| crystal | space group | case | method | volume [Å³/atom] | observed |
|---|---|---|---|---|---|
| tetragonal Co$_{2}$RhTi | P4/mmm, No. 123 | - | HISS | 12 | - |
| orthorhombic Ta$_{2}$ZrNbSi$_{2}$ | Fmm2, No. 42 | - | HSE06 | 17 | - |
| Tl2PBi | I-42d | - | HSEsol | 32 | - |
| orthorhombic Ag$_{5}$Ni | Cmmm, No. 65 | under biaxial strain of +1.5% in the (001) plane | HSE06 | 17 | - |
| orthorhombic CaBa$_{2}$F$_{6}$ | Immm, No. 71 | - | SevenNet-0 (machine-learned potential) | 18 | - |
| tetragonal NiGe | P4/nmm, No. 129 | - | HSE06 | 13 | NiGe (Pnma): volume = 13.40 Å³/atom (diffraction) |
| LiNbO3-type SnZnO$_{3}$ | R3c, No. 161 | - | SevenNet-l3i5 (machine-learned potential) | 12 | - |
| rhombohedral RhNaS$_{2}$ | R-3m, No. 166 | - | LDA | 17 | - |
| K2CdPbO4 | I-42m | - | PBEsol | 19 | - |
| monoclinic W$_{2}$ScCuO$_{8}$ | C2/c, No. 15 | - | r2SCAN | 11 | - |
| tetragonal NiTi | P4/nmm, No. 129 | - | PBEsol | 13 | NiTi (P21/m): volume = 13.73 Å³/atom (diffraction) |
| tetragonal SnBe$_{2}$GeP$_{4}$ | I-4, No. 82 | - | PET-OMAD-S (machine-learned potential) | 18 | - |
| tetragonal AlIn$_{6}$P$_{7}$ | I-4m2, No. 119 | - | PBEsol | 25 | - |
| trigonal Al$_{2}$GaBAs$_{4}$ | P3m1, No. 156 | - | optB88-vdW | 21 | - |
| Au2CdGeS3Se | Cm | - | r2SCAN | 24 | - |
| monoclinic In$_{4}$Hg$_{4}$Sr$_{3}$Ba | Pm, No. 6 | - | r2SCAN | 30 | - |
| tetragonal AuNiCaSi$_{2}$ | I-4m2, No. 119 | - | LDA | 16 | - |
| t-HfO$_{2}$ | - | +4.5% uniaxial strain parallel to [001] | LDA | 11 | unstrained HfO2 (P21/c): volume = 11.53 Å³/atom (diffraction) |
| pyrite-type SiP$_{2}$ | - | - | r2SCAN | 16 | volume = 15.28 Å³/atom (diffraction) |
| B1 ZrN | - | under biaxial strain of +1.5% in the (111) plane | LDA | 12 | unstrained ZrN (Fm-3m): volume = 11.99 Å³/atom (diffraction) |
| trigonal AlIn$_{3}$As$_{2}$Sb$_{2}$ | P3m1, No. 156 | under 4 GPa pressure | PBEsol | 28 | - |
| CdAl4Sb4S | R3m | - | r2SCAN | 29 | - |
| cubic In$_{4}$Ag$_{4}$TiZr$_{3}$ | P-43m, No. 215 | - | SG4 | 22 | - |
| orthorhombic Sn$_{8}$AgIn | C222, No. 21 | - | MS-B86bl | 27 | - |